Task: estimate the HSEsol result for ordered ZrI1.25Br0.75 (#6).
Answer: cell volume per atom 30.1 Å^3/atom

Q: What does r2SCAN give for ordered Cd0.5Zn0.5As2 (#22)?
A: The cell volume per atom is 23.4 Å^3/atom.

Task: estimate the r2SCANh result for scheelite-type SrMoO4 (I41/a).
Answer: cell volume per atom 14.5 Å^3/atom
Experimentally, it has a volume of 14.55 Å³/atom (diffraction).

Q: What does r2SCAN give for TaPdIn (#216)?
A: The cell volume per atom is 19.8 Å^3/atom.